MoCr2Tl12 (Cm, monoclinic) | PBE | largest spin moment on one atom: 3.300 μB
RbBaInP2 (P-4m2, tetragonal) | PBEsol | formation energy: -0.29 eV per atom
HfTi3Si4 (Pm, monoclinic), under biaxial strain of +2% in the (001) plane | r2SCAN | longest distance from Ti to its first shell of neighbours: 2.814 Å | strain normal to the (001) plane: -1.600 %
WMoO6 (P4mm, tetragonal) | PBEsol | lowest optical phonon at the zone centre (negative if imaginary): -202.1 cm⁻¹
Pr2TiAlO6 (R-3, rhombohedral), uniaxially strained by -0.5% along [0001] | PBE | lattice constant a: 5.487 Å | lattice constant c: 13.21 Å | density: 6.548 g/cm³ | mean distance to the nearest neighbour: 2.029 Å | shortest distance from Pr to its first shell of neighbours: 2.474 Å | longest distance from Pr to its first shell of neighbours: 2.474 Å
ZrMoS4, nanosheet, strained +2.4% along both in-plane axes | PBEsol | electron affinity: 6.22 eV
SnSSe (R3m, rhombohedral), cell parameters taken from WSSe | PBE+D3(BJ) | mean distance to the nearest neighbour: 2.639 Å | mean distance from the Sn site to its 6 nearest neighbours: 2.687 Å
ScInGaN3 (Imm2, orthorhombic), under biaxial strain of +1.2% in the (001) plane | PET-OMat-S (machine-learned potential) | volume: 14.2 Å³ per atom
Ga3Al (I4/mmm, tetragonal), at 16 GPa | LDA (remark: doubtful) | mean Fermi velocity: 15.44 10⁵ m/s
KLaTi2O6 (Amm2) | PBEsol | computed band gap: 1.91 eV
Ba3HfTi2O9 (P4mm) | PBE | lattice constant a: 4.096 Å | lattice constant c: 12.33 Å | density: 6.665 g/cm³ | mean distance to the nearest neighbour: 2.165 Å | shortest distance from O to its first shell of neighbours: 1.875 Å | longest distance from O to its first shell of neighbours: 2.107 Å
HfGePbO6 (P2) | PBEsol | volume: 21.9 Å³ per atom
zinc-blende indium monophosphide, uniaxial [111] strain of +2%, laterally clamped | WC | hole mass (harmonic mean over directions): 0.086 m_e [experimental value: unstrained InP (F-43m): hole mass 0.56 m_e (300 K)]
HfSSe (P3m1, trigonal), under biaxial strain of +1.5% in the (0001) plane | rev-vdW-DF2 | computed band gap: 0.87 eV
Zn3SeTe2 (I-4m2, tetragonal) | PBEsol+D3 | lowest optical phonon at the zone centre (negative if imaginary): 47.44 cm⁻¹
Co (cobalt metal) (Fm-3m, cubic), under biaxial strain of +1.2% in the (001) plane | EAM (force field) | volume: 11.4 Å³ per atom [experimental value: unstrained Co (Fm-3m): volume 11.17 Å³/atom (diffraction)]
TaIrO4 (P2_1/c, monoclinic) | MACE-MPA-0 (machine-learned potential) | bulk modulus: 262 GPa
TiSiN (I41md), +1.6% biaxial strain in the (001) plane | PBE | strain normal to the (001) plane: -1.245 %
SnSi2CGe2 (Imm2, orthorhombic), under biaxial strain of +1.2% in the (010) plane | PET-OMAD-S (machine-learned potential) | energy relative to the unstrained cell: 3.010 meV/atom | mean in-plane stress, positive in tension: 2.150 GPa
tetragonal barium iron arsenide, under biaxial strain of -0.75% in the (110) plane | PBE (remark: doubtful) | density of states within about 0.2 eV of the Fermi level: 0.629 states/eV per atom | energy relative to the unstrained cell: 1.197 meV/atom | mean in-plane stress, positive in tension: -1.212 GPa
Cu2HfVO4 (P4/mmm, tetragonal) | PBEsol | net magnetic moment: 0.29 μB per atom
cementite-type trinickel carbide, uniaxially strained by +2.4% along [001] | r2SCAN | longest distance from Ni to its first shell of neighbours: 1.982 Å | mean transverse strain: -0.810 %
OsTcO6 (P4/mmm) | PBEsol | density of states within about 0.2 eV of the Fermi level: 0.286 states/eV per atom
Cd3ZnSe4 (Cm, monoclinic) | Stillinger-Weber (force field) | shear modulus (Hill average): 31.28 GPa | Young's modulus (Hill average): 79.36 GPa